K2LiScI2Br4 [I4/m], +0.75% biaxial strain in the (110) plane by DD-r2SCANH → calculated minimum direct band gap 5.491 eV
barium hafnium sulfide (BaHfS3) [R-3c] by vdW-DF-C09 → calculated minimum direct band gap 1.007 eV
InAl3P2As2 [Amm2], +2.4% uniaxial strain along [100] by PBE0 → calculated minimum direct band gap 2.783 eV
Pb4SSeTe2 [Pm] by r2SCAN+rVV10 → calculated minimum direct band gap 0.671 eV
AgSrO2 [C2/m], +2.4% uniaxial deformation along [001] by r2SCAN+D3(BJ) → calculated minimum direct band gap 0.955 eV
Li3MoO3F3 [R3], at 6 GPa by DFT (r2SCAN) → calculated minimum direct band gap 4.636 eV
thallium bismuth diselenide (TlBiSe2) [R3m] by GW (G0W0@HSE06) → calculated minimum direct band gap 0.997 eV
indium(II) telluride (InTe) [R3m], biaxial ε∥ = -4.5%, (0001) plane by MVS → calculated minimum direct band gap 2.797 eV; vs measured: unstrained InTe (tetragonal TlSe-type, I4/mcm): band gap 0.4 eV (77 K, scanning tunnelling spectroscopy)
AlB2N3 [P3m1], external pressure of 3 GPa by rSCAN → calculated minimum direct band gap 4.880 eV
CdBeGe2P4 [I-4] by PBE0 → calculated minimum direct band gap 2.677 eV
CdTlNaSe2 [C2/m] by DFT (r2SCAN) → calculated minimum direct band gap 1.353 eV
Ga3Al2As5 [I-4m2] by DFT (LDA) → calculated minimum direct band gap 0.941 eV; vs measured: Al0.40Ga0.60As (alloy, F-43m): band gap 1.92 eV (film, 296 K, band-edge photoluminescence peak energy, composition by AES)
beta-beryllium monoxide, +3% uniaxial deformation along [100] by r2SCAN+D3(BJ) → calculated minimum direct band gap 8.072 eV; vs measured: unstrained BeO (P63mc): band gap 10.6 eV
SnPbLa2O6 [R-3] by mTASK → calculated minimum direct band gap 4.440 eV
Cd3As2O8 [P-1] by hybrid DFT (HSE06) → calculated minimum direct band gap 3.633 eV
SnMg2Cs2Te4 [C2/m] by hybrid DFT (HSE06) → calculated minimum direct band gap 1.981 eV, harmonic average of the effective mass of holes over crystal directions 0.757 m_e, Voigt–Reuss–Hill shear modulus 11.51 GPa, VRH Young's modulus 28.84 GPa, ν_VRH 0.252, speed of sound (longitudinal, polycrystalline) 2.776 km s⁻¹